Calculated properties

crystal & symmetry & case & theory & remark & result & expt. \\
\hline
LiAsSe$_{2}$ & Cc & - & r²SCAN+D4 & - & density ρ 4.51 g/cc; energy above the lowest-energy combination of other phases -18 meV/atom & - \\
CoLiSbO$_{4}$ & P4$_{1}$22 & - & r²SCAN+U & - & magnetic moment per atom 0.00 Bohr magnetons per atom & - \\
double perovskite OsZnBa$_{2}$O$_{6}$ & - & - & r2SCAN & - & −ΔE$_{rxn}$ for CO$_{2}$ uptake 1.78 eV per molecule; first-step CO$_{2}$ uptake by mass 3.5 % & - \\
Cs2LiCrCl6 & P-3m1 & - & r²SCAN+rVV10 & - & V/N 26.1 Å3/atom & - \\
RbVF3 & P63mc & - & r²SCAN+U & - & formation energy -2.98 eV per atom & - \\
cryolite (sodium hexafluoroaluminate) & - & element: Na, temperature: 800, vacancies: 2 & PET-MAD, by classical dynamics & - & log10 of the Na tracer diffusion coefficient (or its upper bound) at 800 K with 2% Na vacancies, from MD with a universal interatomic potential -6.43 cm²/s; base-10 logarithm of the sodium ion conductivity (or its upper limit) at 800 K with 2% vacancies on the sodium sublattice from molecular dynamics using a universal machine-learning potential -1.48 S/cm; E$_{a}$ for Na diffusion (2% Na-site vacancies, uMLIP-MD) 0.28 eV & - \\
NaV2F5 & Imm2 & - & r²SCAN+U & - & density ρ 2.83 g/cc; energy above the lowest-energy combination of other phases 220 meV/atom & - \\
tetragonal TmMn$_2$Ge$_2$ (thulium manganese germanide) & I4/mmm & - & r2SCAN & 4f moments left out & largest local moment 3.46 μB; μ_0M_s 0.00 T; absolute spin polarisation at the Fermi level 0.0 %; energy of the lowest non-ferromagnetic order relative to the ferromagnetic state -46 meV per magnetic atom & ordered moment = 6.63 μB (polycrystal, for Tm, 2 K, neutron powder diffraction) \\